tetragonal Nb₂RhNiCu₂Al₂ in P4̄m2
functional: r2SCAN+rVV10
volume: 13.9 Å³/atom

orthorhombic zinc tin trioxide (ZnSnO₃) in Amm2
functional: GW (G0W0 from r2SCAN)
calculated smallest direct gap: 2.483 eV
measured: ZnSnO3 (R-3): band gap 3.7 eV (powder, optical absorption)

BaAuZn2 in R-3m
functional: HSE06 hybrid DFT
lowest optical phonon at the zone centre (negative if imaginary): 19.61 cm⁻¹

BaMg2O3 in Immm, at 8 GPa
functional: rigid-ion Morse (force field)
volume: 12.5 Å³/atom